compound & space group & theory & atomic volume [Å³ per atom] & experimental value \\
\hline
monoclinic BaCuCrTe3 & P2_1/m, #11 & r2SCAN+rVV10 & 28.1 & - \\
Hf2SnN & R3m & DFT (r2SCAN) & 16.6 & - \\
trigonal TiVCl6 & P-31m, #162 & r2SCAN+U+rVV10 & 24.1 & - \\
trigonal RbAgSbCl6 & P312, #149 & r2SCAN+rVV10 & 31.4 & - \\
monoclinic Ba4NiAu & C2/c, #15 & DFT (r2SCAN) & 40.6 & - \\
tetragonal Li2PrTbO2Se2 & P4mm, #99 & DFT (r2SCAN) & 17.8 & - \\
trigonal Ba3Al2UO8 & P-3m1, #164 & r2SCAN+U & 16.2 & - \\
cubic BaInSn4 & F-43m, #216 & DFT (r2SCAN) & 30.5 & - \\
monoclinic HfZr2Ni2Pt2As4 & Pm, #6 & DFT (r2SCAN) & 17.2 & - \\
tetragonal CuCoBr4 & I-4, #82 & r2SCAN+U+rVV10 & 28.3 & - \\
EuMgSi & Pnma & DFT (r2SCAN) & 23.8 & - \\
tetragonal La2MgPt4Sb3 & P-4m2, #115 & DFT (r2SCAN) & 22.3 & - \\
monoclinic NaSb & P2_1/c, #14 & r2SCAN+rVV10 & 29.2 & volume = 29.80 Å³/atom (diffraction) \\
monoclinic Sr3Au4Al7 & C2/m, #12 & DFT (r2SCAN) & 21.0 & - \\
monoclinic Na2FeRuO6 & P2_1/c, #14 & r2SCAN+U & 10.7 & - \\
TlLaP2Se6 & P21/c & r2SCAN+rVV10 & 26.8 & - \\
triclinic CaWON2 & P1, #1 & DFT (r2SCAN) & 13.0 & - \\
hexagonal CaRh2Ga3 & P6/mmm, #191 & DFT (r2SCAN) & 17.2 & - \\
monoclinic KUSiO5 & C2/c, #15 & r2SCAN+U & 15.1 & - \\
trigonal CsPr(SeO4)2 & P-3, #147 & DFT (r2SCAN) & 20.3 & - \\
rhombohedral TlBa3US6 & R-3c, #167 & r2SCAN+rVV10 & 29.1 & - \\
orthorhombic CuAuAl2Te4 & Pmn2_1, #31 & r2SCAN+rVV10 & 28.2 & - \\
orthorhombic Sr3Ag2Au & Cmmm, #65 & DFT (r2SCAN) & 28.8 & - \\
AgBe4SbO7 & P63mc & DFT (r2SCAN) & 8.8 & - \\
orthorhombic V3W2Si3 & Ibam, #72 & DFT (r2SCAN) & 13.4 & - \\
triclinic C18H22N4O8 & P-1, #2 & r2SCAN+rVV10 & 8.7 & - \\
tetragonal Ca2FeIr3Si4 & P-4m2, #115 & DFT (r2SCAN) & 16.6 & - \\
RbI4Br & P-1 & r2SCAN+rVV10 & 45.5 & - \\
orthorhombic Ca2CuAl & Amm2, #38 & DFT (r2SCAN) & 26.4 & - \\
monoclinic C11H4O3S2 & P2_1, #4 & r2SCAN+rVV10 & 11.6 & volume = 12.20 Å³/atom (173 K, diffraction) \\
tetragonal CsTl2MnCl5 & I4/mcm, #140 & r2SCAN+U+rVV10 & 29.5 & - \\
tetragonal Ca2Rh3PtSn4 & P-4m2, #115 & DFT (r2SCAN) & 21.4 & - \\